Computed values

Q: What does r²SCAN give for the (10-10) surface of Hf6CuAs2 in P-62m (6.3 Å film)?
A: The electronic DOS in a window of about ±0.2 eV centered on the Fermi energy is 1.193 states/eV per atom.

In experiments on Ca3ZnMnO6 (R-3c), the ordered moment is 2.36 μB (for Mn, at 5 K, by neutron diffraction, on a powder).
Task: estimate the r2SCAN+rVV10 result for Ca3ZnMnO6 in R-3c (remark: not the ground state).
Answer: maximum spin magnetic moment on a single atom 2.609 μ_B

Task: estimate the r2SCAN+SOC result for a neutral Te vacancy (site 3 of 3) in NbW3Se5Te3 in Cm (24-atom cell).
Answer: electronic DOS in a window of about ±0.4 eV centered on the Fermi energy 0.356 states/eV per atom

Q: What does GGA-PBEsol give for Ti substituting for Mo in Zn2MoHf2 in Cmmm, no. 65 (sublattice concentration 1/7)?
A: The electronic DOS in a window of about ±0.4 eV centered on the Fermi energy is 0.811 states/eV per atom.

Q: What does DD-r2SCANH give for N substituting for O in MoOCl4 in I4 (1 in 4) (remark: doubtful: the run may have ended in a false, metastable or unconverged electronic or spin state)?
A: The computed widest DOS gap near the Fermi level EF is 1.954 eV.

Task: estimate the optB88-vdW result for Cd substituting for Pd (next to 2 Ga, 2 Ge and 7 Pd) in GaPd8Ge2 in Immm, no. 71 (dopant: Cd, 12.5%).
Answer: electronic DOS in a window of about ±0.4 eV centered on the Fermi energy 0.297 states/eV per atom

Q: What does GGA-PBEsol give for Cu substituting for Mn (4-fold site) in NiMn5S8 in I-4m2, no. 119 (sublattice concentration 1/10)?
A: The length of lattice vector a is 6.709 Å, the c-axis lattice parameter is 9.474 Å, the avg. dopant–NN distance (4 neighbors) is 2.192 Å and the atomic volume change ΔΩ/Ω0 is 0.019 %.

Task: estimate the r²SCAN result for the (110) facet of NiCo3Mn4 in P4/mmm, no. 123 (4.0 Å thick film).
Answer: surface energy per unit area 2.28 J m-2

Q: What does GGA-PBEsol give for GaAlIn3PAs4 in C2, no. 5?
A: The enthalpy of formation is -0.26 eV/atom.

Q: What does HSE give for Sn substituting for Sb (site 5 of 7) in Ga5In2Sb7 in P1, no. 1 (sublattice concentration 1/14)?
A: The substitution energy E_sub is 0.96 eV.

Task: estimate the GGA-PBEsol result for a neutral Sc vacancy (next to 1 B and 5 Cl) in Sc4BBrCl4 in C2/m (30-atom cell).
Answer: electronic DOS in a window of about ±0.4 eV centered on the Fermi energy 0.304 states/eV per atom

Task: estimate the r²SCAN result for the (100) facet of PtMg2SrGe in I4mm, no. 107 (6.6 Å thick film).
Answer: surface energy per unit area 1.08 J m-2